Calculated properties

Na2LiF3 (space group P-3m1), Mn substituting for Li, 1 in 4
functional: LDA
remark: doubtful: the moment doesn't fit the electron count, so bands are partly filled on this k-mesh
calculated widest DOS gap near the Fermi level EF: 3.129 eV
calculated HOMO-LUMO gap: 0.000 eV

MgHgS2 (space group R3m)
functional: HSEsol
calculated widest DOS gap near the Fermi level EF: 1.647 eV
calculated HOMO-LUMO gap: 1.647 eV

zinc-blende SiGe (space group F-43m)
functional: HSE06
calculated widest DOS gap near the Fermi level EF: 1.276 eV
calculated HOMO-LUMO gap: 1.276 eV
expt.: Si0.5Ge0.5 (alloy, amorphous): optical gap 1.43 eV (film, hydrogenated a-Si,Ge:H, about 50 at.% Ge, magnetron sputtered, Tauc plot)

ordered Hf0.5Zr0.5S1.5Se0.5 (space group #156), neutral Se self-interstitial (Se_i), 24-atom cell
functional: HSE06
calculated widest DOS gap near the Fermi level EF: 1.183 eV
calculated HOMO-LUMO gap: 1.183 eV

CaCsCl3 (space group #65), neutral Ca vacancy (VCa), under -1.5% of biaxial strain in the (110) plane (on the ordered crystal's own axes), 30-atom cell
functional: r²SCAN0
calculated widest DOS gap near the Fermi level EF: 6.645 eV
calculated HOMO-LUMO gap: 0.785 eV
total spin moment per cell: 2 Bohr magnetons
max. atomic spin moment ms: 0.301 Bohr magnetons

ordered In0.5Ga0.5AlSe3 (space group #146), neutral H at an interstitial site (H_i), 30-atom cell
functional: r²SCAN
calculated widest DOS gap near the Fermi level EF: 0.767 eV
calculated HOMO-LUMO gap: 0.000 eV

Rb3InS3 (space group C2/m), neutral Rb vacancy (next to 6 S), 28-atom cell
functional: revPBE
calculated widest DOS gap near the Fermi level EF: 2.768 eV
calculated HOMO-LUMO gap: 0.000 eV

layered CoLiO2
functional: LDA+U
calculated widest DOS gap near the Fermi level EF: 1.911 eV
calculated HOMO-LUMO gap: 1.911 eV

rutile GeO2 (space group P42/mnm), Sb substituting for Ge, under -2% of biaxial strain in the (001) plane, 1 in 8
functional: PBE+D3
calculated widest DOS gap near the Fermi level EF: 0.789 eV
calculated HOMO-LUMO gap: 0.000 eV
expt.: undoped GeO2 (rutile, P42/mnm): band gap 4.68 eV (10 K, optical absorption)

ordered CdS0.75Se0.25 (space group #25), neutral Se vacancy (VSe), 32-atom cell
functional: AM05
calculated widest DOS gap near the Fermi level EF: 1.335 eV
calculated HOMO-LUMO gap: 1.335 eV

Cu2InAlO4 (space group P-3m1)
functional: HSE06+D3(BJ)
calculated widest DOS gap near the Fermi level EF: 1.997 eV
calculated HOMO-LUMO gap: 1.997 eV

ordered Sc2Se1.5Te1.5, neutral Se antisite on the Te site (SeTe) (3-fold site) in a sheet, 20-atom cell
functional: HSE06
calculated widest DOS gap near the Fermi level EF: 1.619 eV
calculated HOMO-LUMO gap: 1.619 eV